Pt5Ti3 [Fmmm, #69] by r²SCAN → V/N 15 Å^3/atom; vs observed: Pt5Ti3 (Ibam): volume 15.21 Å³/atom (diffraction)
MoWV2 [F-43m, #216] by r²SCAN → V/N 14 Å^3/atom
Ru5MoSc2B2 [P4/mbm, #127] by r²SCAN → V/N 13 Å^3/atom
Y15C19 [P4/mnc, #128] by r²SCAN → V/N 15 Å^3/atom
IrLaAsO [P4/nmm, #129] by r²SCAN → V/N 18 Å^3/atom
Ca2Ge3 [Cmcm, #63] by r²SCAN → V/N 24 Å^3/atom
Fr6Cl5 [C2/m, #12] by r2SCAN+rVV10 → V/N 49 Å^3/atom
EuCsI2Cl [P4/mbm, #127] by r2SCAN+rVV10 → V/N 45 Å^3/atom
Co16Ta6Si7 [Fm-3m, #225] by r²SCAN → V/N 12 Å^3/atom
CaP [P-6m2, #187] by r²SCAN → V/N 24 Å^3/atom
Ba2ZnAsP [Pmmn] by r2SCAN+rVV10 → V/N 29 Å^3/atom
Ru3Hf3Ge2Si [P-62m, #189] by r²SCAN → V/N 16 Å^3/atom
Pd5MnSi [P4/mmm, #123] by r²SCAN → V/N 15 Å^3/atom
vacancy-ordered double perovskite PdK2Cl6 by r²SCAN → V/N 26 Å^3/atom; vs observed: volume 24.86 Å³/atom (diffraction)
Ga3ZnSr2 [Fmmm, #69] by r²SCAN → V/N 26 Å^3/atom
Co10YLa [Pmmm, #47] by r²SCAN → V/N 14 Å^3/atom
TiHfCAs [P-3m1, #164] by r²SCAN → V/N 15 Å^3/atom
IrNi4La [Cmmm, #65] by r²SCAN → V/N 15 Å^3/atom
BiCa2SbO6 [P21/m, #11] by r²SCAN → V/N 14 Å^3/atom
AuCsO [I4/mmm, #139] by r2SCAN+rVV10 → V/N 26 Å^3/atom; vs observed: volume 26.54 Å³/atom (diffraction)
InY3N [P63/mmc, #194] by r²SCAN → V/N 23 Å^3/atom
Pu2BaCs2O7 [I4/mmm, #139] by r²SCAN → V/N 19 Å^3/atom
PdZrAs2 [P4/nmm, #129] by r²SCAN → V/N 18 Å^3/atom
Al2Ir2NiVTi2 [P-4m2, #115] by r²SCAN → V/N 14 Å^3/atom
PaYRb2Se4 [P2/m, #10] by r2SCAN+rVV10 → V/N 31 Å^3/atom
Na2LiLaCl6 [R3] by r2SCAN+rVV10 → V/N 25 Å^3/atom
Ca2AsP [R3m, #160] by r2SCAN+rVV10 → V/N 25 Å^3/atom
HgCu2I3Br [Cm, #8] by r2SCAN+rVV10 → V/N 31 Å^3/atom
Pd2Lu5Sb [I4/mcm, #140] by r²SCAN → V/N 24 Å^3/atom
Pt2Yb5 [C2/c, #15] by r²SCAN → V/N 27 Å^3/atom
NdMg2Ag [Fm-3m] by r²SCAN → V/N 23 Å^3/atom
CoRbF3 [Cmcm, #63] by r2SCAN+U → V/N 15 Å^3/atom